Simulation summary

| compound | space group | case | method | remark | result | observed |
|---|---|---|---|---|---|---|
| HoAsO4 | I41/amd | - | HSE06 | 4f levels left out | theoretical electronic band gap 6.3 eV | - |
| (0001) Ba5NiPd3Cu surface | P63mc | no spin | r2SCAN | - | specific surface energy 0.6 J m-2 | - |
| LiSr3SbO6 | R-3c | - | r2SCAN | - | V/N 14 Å³/atom | - |
| (211) SrPd surface | Pm-3m | - | PBE | - | specific surface energy 0.6 J m-2 | - |
| SrRhGe | Pnma | - | r2SCAN | - | V/N 25 Å³/atom | - |
| Cu: the Cu(111) surface with 3 O added, structure f1dcc8 | - | - | r2SCAN | - | E − E_start -3.54 eV | - |
| CrCl2 | P21/c | - | r2SCAN+rVV10 | - | highest magnetic moment on any atom 3.41 Bohr magnetons; saturation magnetic polarisation Js 0.00 T; E(lowest non-FM order) − E(FM) -8 meV per magnetic atom | CrCl2 (distorted rutile, Pnnm): ordered moment 3.86 μB (for Cr) |
| dimerized H2N–Si(O)(O)–NH–Si–OH surface | - | - | PBE | - | E_strain + E_steric 0.09 eV per dimer; IP 3.35 eV | - |
| CuAu-ordered CuAlSe2 | - | - | r2SCAN with spin-orbit coupling | - | r2SCAN spin splitting at the valence band maximum 0.000 meV; Rashba parameter at the VBM (r2SCAN) 0.04 eV Å; CB-edge spin splitting Δc from r2SCAN 0.000 meV; CBM Rashba splitting parameter calculated with r²SCAN 0.06 eV Å; fraction of the CBM spin texture along a single axis (r2SCAN) 50 % | - |
| BaLu4Rh5 | P4/mmm | (001) surface | PBE | - | vacuum work function 2.0 eV | - |
| D023-ZrGa3 | - | - | r2SCAN | - | shear modulus μ 76 GPa; E 185 GPa | - |
| Hg4SiO4 | I41/a | - | HSE06 | - | theoretical electronic band gap 1.9 eV | - |
| Pd deposited on Pd(100) at 450 K at a rate of 0.02 ML/s | - | - | PBE | - | adatom diffusion barrier on a flat terrace 0.730 eV | - |
| Cu3Rh/Rh(111) | - | - | VASP (RPBE) | - | d-band centre position Ed -1.95 eV; minimum site-exchange energy with the second layer 0.25 eV; oxygen reduction overpotential 1.36 V; η_HER 0.21 V | - |
| Ti2CH2 | P-3m1 | - | r2SCAN | - | density 4.39 g/cm³; decomposition energy (negative if stable) -101 meV per atom; atomisation energy per atom 5.17 eV/atom; N(EF) 0.17 per eV per atom | - |
| (11-1) CaSnS3 surface | C2/c | - | r2SCAN+rVV10 | - | specific surface energy 0.5 J m-2 | - |
| K2TaSbO6 | Fm-3m | - | r2SCAN | - | V/N 13 Å³/atom | - |
| Tl-1201 (TlSr2CuO5) | P4/mmm | - | r2SCAN | - | magnetic moment per atom 0.0 μB/atom | - |
| rock-salt ThC | Fm-3m | - | r2SCAN+rVV10 | - | magnetic moment per atom 0.0 μB/atom | - |
| Ba2PCl | Fd-3m | - | r2SCAN+rVV10 | - | V/N 35 Å³/atom | Ba2PCl (R-3m): volume 35.15 Å³/atom (diffraction) |
| (110) ZrGa2Al surface | I-4m2 | - | r2SCAN | - | specific surface energy 1.7 J m-2 | - |
| NaInS2 | R-3m | - | r2SCAN | - | formation enthalpy -1.1 eV/atom | - |
| PrNi2As2 | P4/nmm | - | r2SCAN | - | density 8.12 g/cm³; N(EF) 0.36 per eV per atom | - |
| ThO(TeO3) | P21/c | - | r2SCAN+D4 | - | magnetic moment per atom 0.0 μB/atom | - |